Task: estimate the HSE06@PBE result for As₂Sb₂SeTe₅ (space group Pm) (under biaxial strain of +1% in the (001) plane) (remark: doubtful: the step to a band edge, which was taken from another method's bands, may not hold here).
Answer: computed band gap 0.27 eV

Q: What does DFT (LDA) give for GeO₈Zr₃ (space group P4/mmm) (remark: doubtful: the gap is so narrow that the bands may be crossed or inverted)?
A: The computed band gap is 0.12 eV.

Measurements on Se2W (P63/mmc) find a band gap of 1.2 eV (2H).
Task: estimate the rev-vdW-DF2 result for 2H-Se₂W (space group P6₃/mmc).
Answer: computed band gap 0.96 eV

Task: estimate the HSE06@PBE result for Hf₃O₈Zr (space group P4̄2m).
Answer: computed band gap 6.42 eV

Task: estimate the DFT-PBE result for Hf₂N₃Ti (space group P3̄m1) (under biaxial strain of +4.5% in the (0001) plane).
Answer: computed band gap 0.00 eV

Task: estimate the HSEsol result for LiO₅V₂ (space group Pmmn).
Answer: computed band gap 0.91 eV

Task: estimate the HSE06@PBE result for GeHfO₄ (space group P4̄m2) (using the HfZrO₄ cell parameters).
Answer: computed band gap 1.21 eV

Q: What does DFT-PBE give for AlGaInP₃ (space group P3m1)?
A: The computed band gap is 1.02 eV.

Q: What does DFT-r2SCAN give for cubic O₃PbTi?
A: The computed band gap is 1.90 eV.

When unstrained MgO3Ti (R-3) is measured, the band gap is 3.7 eV (298 K).
Task: estimate the HSEsol result for ilmenite-type MgO₃Ti (using the MgGeO₃ cell parameters).
Answer: computed band gap 5.35 eV

In the lab, unstrained BaZr0.5Sn0.5O3 (alloy, Pm-3m) shows a band gap of 4.2 eV (UV-vis diffuse reflectance at room temperature).
Q: What does HSE06@PBE give for Ba₂O₆SnZr (space group P4/mmm) (under biaxial strain of +2.4% in the (001) plane)?
A: The computed band gap is 3.82 eV.

Q: What does PBE0 give for C₃Si₂Ti (space group P3m1) (under biaxial strain of -1.5% in the (0001) plane)?
A: The computed band gap is 2.59 eV.

Q: What does PBEsol0 give for ScSe₂Tl (space group R3̄m)?
A: The computed band gap is 1.62 eV.

As measured, InP (F-43m) has a band gap of 1.35 eV (300 K).
Task: estimate the GLLB-SC result for zinc-blende InP (space group F-43m).
Answer: computed band gap 1.21 eV

Task: estimate the DFT-r2SCAN result for GaInO₆Sc₂ (space group Cm) (+1.5% strain applied along the [010] axis).
Answer: computed band gap 3.51 eV

Q: What does SCAN give for CdCl₄Hg (space group P4̄m2)?
A: The computed band gap is 2.33 eV.